HSE06@PBE run on SnSi3 (R3m), (11-20) surface, 6.0 Å film, hydrogen-capped finished: VBM depth below vacuum = 5.16 eV
DFT (LDA) run on Mo3S4Te2, 2D sheet (remark: doubtful) finished: VBM depth below vacuum = 4.92 eV
DFT (PBE) run on Sn2SSe (Pmn21), (100) surface, 6.2 Å film finished: VBM depth below vacuum = 5.10 eV
DFT (r2SCAN) run on Ge3Sn(11-20) (P3m1), hydrogen-terminated film, 6.2 Å thick finished: VBM depth below vacuum = 5.10 eV
DFT (PBE) run on GeSe, 2D sheet finished: VBM depth below vacuum = 4.57 eV
DFT (PBE) run on V2O5, (010)-oriented slab, with a thickness of about 12 Å finished: VBM depth below vacuum = 6.55 eV
r2SCAN+D3(BJ) run on CdZnCl4 (C2/m), 2D sheet, thickness of 2 layers finished: VBM depth below vacuum = 8.21 eV
DFT (PBEsol) run on YTaO4(0 1 0) (P21/c), film thickness 9.9 Å finished: VBM depth below vacuum = 7.40 eV
DFT (LDA) run on BaTa2O6 (Pbam), (100) surface, 6.1 Å film finished: VBM depth below vacuum = 5.98 eV
DFT (PBEsol) run on monoclinic Li2ZrO3(0 1 0) (C2/c), film thickness 9.1 Å finished: VBM depth below vacuum = 5.42 eV
DFT (PBE) run on Mg2SSe(11-20) (R3m), film thickness 4.1 Å finished: VBM depth below vacuum = 6.09 eV
DFT (PBE) run on MgO(0 0 1) (Fm-3m), film thickness 16.8 Å finished: VBM depth below vacuum = 5.23 eV; vs experiment: MgO (Fm-3m): ionisation energy 6.7 eV (MIES)
HSE06@PBE run on zinc-blende CdSe(1 1 0), film thickness 8.8 Å finished: VBM depth below vacuum = 6.27 eV; vs experiment: CdSe (phase not stated): ionisation energy 6.62 eV (single crystal, (110) face, 1x1 surface)
DFT (PBEsol) run on Sc3InN4(11-20) (R-3m), film thickness 6.4 Å finished: VBM depth below vacuum = 4.03 eV
vdW-DF2 run on BiSbTe3 (C2/m), sheet, 2 layers finished: VBM depth below vacuum = 4.91 eV
DFT (LDA) run on ε-GaSe, 2D sheet, thickness of 4 layers finished: VBM depth below vacuum = 5.37 eV; vs experiment: GaSe (P-6m2): ionisation energy 5.4 eV (ultraviolet photoemission in ultrahigh vacuum)
HSE06@PBE run on Cd2HgS2Se (P3m1), (11-20) surface, 4.3 Å film finished: VBM depth below vacuum = 6.39 eV
DFT (PBE) run on RbGaF4 (I-4m2), (100) surface, 14.8 Å film finished: VBM depth below vacuum = 8.49 eV
HSE06@PBE run on anhydrite (CaSO4) (Cmcm), (100) surface, 10.5 Å film finished: VBM depth below vacuum = 8.72 eV
DFT (r2SCAN) run on HfZrO4(1 1 0) (I41/a), film thickness 7.1 Å finished: VBM depth below vacuum = 6.14 eV
PBEsol+D3(BJ) run on zinc-blende GaP(1 1 0), film thickness 17.3 Å finished: VBM depth below vacuum = 5.31 eV; vs experiment: ionisation energy 6.01 eV ((110) face)
DFT (r2SCAN) run on SnO2, (100) film, about 11 Å thick finished: VBM depth below vacuum = 7.57 eV
vdW-DF2 run on Sc2O3(0001) (R-3c), film thickness 4.7 Å finished: VBM depth below vacuum = 4.08 eV
DFT (LDA) run on alpha-Ga2O3 (R-3c), (0001) surface, 6.7 Å film finished: VBM depth below vacuum = 7.42 eV
r2SCAN+D3(BJ) run on BiSbSeTe2 (R3m), 2D sheet, thickness of 2 layers (remark: doubtful) finished: VBM depth below vacuum = 5.24 eV
DFT (r2SCAN) run on B1 YN(0 0 1), film thickness 17.2 Å finished: VBM depth below vacuum = 3.34 eV
PBE+D3(BJ) run on BiSbSe2Te (R3m), sheet, 3 layers finished: VBM depth below vacuum = 5.24 eV
HSE06@PBE run on GaAlSe3(0 1 0) (Cm), film thickness 7.6 Å finished: VBM depth below vacuum = 5.91 eV
SCAN run on ZrO2, (100)-oriented slab, with a thickness of about 8 Å finished: VBM depth below vacuum = 7.69 eV
DFT (r2SCAN) run on AlB3P4 (C2/m), sheet, 2 layers finished: VBM depth below vacuum = 5.33 eV
DFT (LDA) run on Hf3S5Te, 2D sheet (remark: doubtful) finished: VBM depth below vacuum = 6.07 eV
rev-vdW-DF2 run on PbBrI (R3m), 2D sheet, thickness of 3 layers (remark: doubtful) finished: VBM depth below vacuum = 6.96 eV